DFT results

- Ni4Ti3Si4 (Immm, #71): DFT (r2SCAN) mean atomic volume 12.8 Å3/atom
- orthorhombic distrontium silicide (Pnma, #62): DFT (r2SCAN) mean atomic volume 33.4 Å3/atom [experiment: volume = 33.35 Å³/atom (diffraction)]
- CdCu2GeTeSe3 (Cm, #8): DFT (r2SCAN) mean atomic volume 24.4 Å3/atom
- RhNb4 (R-3m, #166): DFT (r2SCAN) mean atomic volume 17.1 Å3/atom
- manganese nitrate (Pa-3, #205): HSE06+D3 mean atomic volume 12.4 Å3/atom [experiment: volume = 11.85 Å³/atom (diffraction)]
- Os2K3RbO6 (P-3, #147): DFT (r2SCAN) mean atomic volume 22.3 Å3/atom
- Ta4Sr5O15 (P-3m1, #164): hybrid DFT (HSE06) mean atomic volume 13.3 Å3/atom
- Mo11Hf6PdO48 (Cm, #8): r2SCAN+rVV10 mean atomic volume 14.9 Å3/atom
- strontium hexafluorosilicate (R-3m, #166): r2SCAN+U mean atomic volume 11.6 Å3/atom
- NbSe2Br2 (P-1): r2SCAN+rVV10 mean atomic volume 26.1 Å3/atom [experiment: volume = 26.08 Å³/atom (diffraction)]
- LaIn3I6 (P21/c): r2SCAN+rVV10 mean atomic volume 42.4 Å3/atom
- LiTiIrAl (F-43m): DFT (r2SCAN) mean atomic volume 14.0 Å3/atom